Simulation summary

Formula; Symmetry; System; Theory; Result; lab value
Ca2CdI6; P-31m, No. 162; -; r²SCAN+D4; volume 40 Å³/atom; -
NbRhAg2; P4/mmm, No. 123; at the lattice parameters of NbRhCo2; PET-OMAD-S (machine-learned potential); "shear modulus (Hill average) 114.4 GPa; Young's modulus (Hill average) 319.9 GPa; elastic constant C11 626.5 GPa; elastic constant C12 413.4 GPa; elastic constant C13 509.0 GPa; elastic constant C33 611.0 GPa"; -
ordered Cd0.25Hg0.75Se0.5Te0.5; Cmm2, No. 35; -; r2SCAN meta-GGA; volume 32 Å³/atom; -
Fe2Co3Ge; P-3m1, No. 164; uniaxial strain ∥ [0001]: -1%; DFT (PBEsol); lowest optical phonon at the zone centre (negative if imaginary) 157.5 cm⁻¹; -
FrLuSe2; R-3m, No. 166; -; HSE06 hybrid DFT; computed smallest direct gap 2.855 eV; -
Cs2AuCdI; P4/nmm, No. 129; -; HSE06 hybrid DFT; computed band gap 0.0 eV; -
ordered Ta0.5Nb0.5W; C2/m, No. 12; -; SevenNet-l3i5 (machine-learned potential); lowest optical phonon at the zone centre (negative if imaginary) 91.62 cm⁻¹; -
ordered Sn0.25Ge0.75; R3m, No. 160; -; DFT-LDA; volume 25 Å³/atom; -
BaSeS; Cmcm; -; GLLB-SC; hole mass (harmonic mean over directions) 0.761 m_e; -
TaWSe3Te; P3m1; -; DFT-LDA; density of states within about 0.2 eV of the Fermi level 0.678 states/eV per atom; -
chalcopyrite AGSe; I-42d, No. 122; -; r2SCAN meta-GGA; volume 25 Å³/atom; volume 24.26 Å³/atom (diffraction)
Sc2SbTe; P4/mmm, No. 123; -; rSCAN; volume 25 Å³/atom; -